DFT results

compound, space group, case, functional, remark, result, lab value
orthorhombic SiGe3, Cmcm, -, LDA, without LO-TO splitting, top optical phonon 397 cm-1, -
orthorhombic HZO, Pmmn, -, r2SCAN, doubtful: it includes the strain energy of another functional's geometry, energy of formation -3.82 eV/atom, -
rutile-type silica, -, -, r2SCAN, -, calculated band gap 6.31 eV, "optical gap = 8.75 eV (single crystal, 290 K, optical absorption threshold)"
rhombohedral SnSi11, R3, -, LDA, -, shear modulus (Hill average) 57.36 GPa; Young's modulus (Hill average) 141.9 GPa; elastic constant C11 176.3 GPa; elastic constant C12 52.32 GPa; elastic constant C13 37.30 GPa, -
rhombohedral Mg2ZrSiO6, R3, on the lattice of Mg2TiSiO6, PBE+U, -, calculated smallest direct gap 4.988 eV, -
trigonal lanthanum yttrium oxide, P3m1, +1% uniaxial strain along [11-20], PBEsol, -, lattice constant a 3.768 Å; lattice constant c 5.905 Å; density 6.255 g/cm³; mean distance to the nearest neighbour 2.304 Å; shortest distance from La to its first shell of neighbours 2.323 Å; longest distance from La to its first shell of neighbours 2.594 Å, -
rock-salt lead telluride, -, at 1 GPa, HSE06@PBE, -, calculated band gap 0.94 eV, PbTe (Fm-3m) at ambient pressure: band gap = 0.32 eV (298 K)
cubic tin telluride, -, -, rev-vdW-DF2, -, calculated smallest direct gap 0.182 eV, band gap = 0.18 eV (rock salt)
Zn2NiO3, P-3m1, on the lattice of Mn2NiO3, PBE, -, net moment 0.00 μB/atom, -
cubic Al3InN4, Pm-3m, -3% uniaxial strain along [110], SCAN, doubtful, hole mass (harmonic mean over directions) 0.412 m_e, -
orthorhombic Mo2S3Te, Imm2, -, PBE+D3(BJ), -, volume 19.2 Å³/atom, -
CuGeO2, P4/nmm, on the lattice of SnGeO2, LDA, -, calculated band gap 0.00 eV, -
BiSbSe2Te, -, "sheet, +2.25% biaxial strain in its plane", HSE06@PBE, -, electron affinity 4.75 eV, -
MgZnSi2O6, R3, -, rigid-ion Morse (force field), -, elastic constant C44 63.75 GPa; Poisson's ratio (Hill average) 0.322; longitudinal speed of sound in a polycrystal 8.250 km/s; transverse speed of sound in a polycrystal 4.229 km/s; elastic Debye temperature 674.0 K, -
TiP-type hafnium phosphide, -, -, PBEsol, -, density of states within about 0.2 eV of the Fermi level 0.242 states/eV per atom, -
cubic Fe2Ni, Fd-3m, -, PBEsol, -, net moment 1.56 μB/atom, -
tetragonal MnFeCo, I4mm, -, PBE, -, volume 10.7 Å³/atom, -
trigonal MoReS4, P-3m1, -, PBE+D3(BJ), -, density of states within about 0.4 eV of the Fermi level 0.461 states/eV per atom, -
In2SeS, R3m, +1.12% shear strain between [1-100] and [0001], PBE+D3(BJ), -, mean distance to the nearest neighbour 2.597 Å; shortest distance from Se to its first shell of neighbours 2.640 Å; longest distance from Se to its first shell of neighbours 2.641 Å, -
CsCl-type cesium fluoride, Pm-3m, -, LDA, -, volume 21.6 Å³/atom, CsF (Fm-3m): volume = 27.11 Å³/atom (diffraction)
monoclinic GeCPb6, Cm, -, BLYP, doubtful: it includes the strain energy of another functional's geometry, energy of formation 0.37 eV/atom, -
tetragonal vanadium pentoxide, I4/mmm, -, RPBE, -, volume 15.8 Å³/atom, V2O5 (Pmmn): volume = 12.65 Å³/atom (diffraction)
rhombohedral In2Al2Sb3As, R3m, -, PET-OMAD-S (machine-learned potential), -, shear modulus (Hill average) 23.99 GPa; Young's modulus (Hill average) 61.63 GPa; elastic constant C11 84.81 GPa; elastic constant C12 29.83 GPa; elastic constant C13 27.51 GPa; elastic constant C33 90.31 GPa, -
MgCu2SnS4, I-4, -0.75% uniaxial strain along [001], PBEsol, -, mean electron mass 0.09 m_e, -